Simulation summary

[DFT (PBE)] Cr1 Mg3 S4 (space group Pm-3m): volume per atom = 17.4 A^3/atom
[DFT (r2SCAN)] Ni3CuAl2 (space group P-3m1): volume per atom = 11.4 A^3/atom
[DFT (r2SCAN)] Mg2 P1 Pd1 (space group F-43m): volume per atom = 16.5 A^3/atom
[r2SCAN+U] Co2 Cs1 K1 O4 (space group P4mm): volume per atom = 16.4 A^3/atom
[DFT (PBE)] Hf2 Ir2 Sn1 (space group P3m1): volume per atom = 20.0 A^3/atom
[DFT (r2SCAN)] Ba1 Ce2 O4 (space group Fd-3m): volume per atom = 19.9 A^3/atom
[PBE0] F3 Mg1 Na1 (space group R3c): volume per atom = 11.6 A^3/atom [experimental value: F3 Mg1 Na1 (Pnma): volume = 11.15 Å³/atom (4 K, diffraction)]
[HSEsol] As2 Ba1 Na2 (space group I4/mmm): volume per atom = 26.3 A^3/atom
[r2SCAN+rVV10] IrS2 (space group P-3m1), no spin: volume per atom = 17.2 A^3/atom [experimental value: IrS2 (Pnma): volume = 16.54 Å³/atom (diffraction)]
[DFT (r2SCAN)] Pa4 S5 V1 (space group R-3m): volume per atom = 20.1 A^3/atom
[optB86b-vdW] Ca1 Hf1 Pt2 Sb2 (space group P-4m2): volume per atom = 22.6 A^3/atom
[DFT (r2SCAN)] F12 Ni4 Rb3 (space group P4/mmm): volume per atom = 13.4 A^3/atom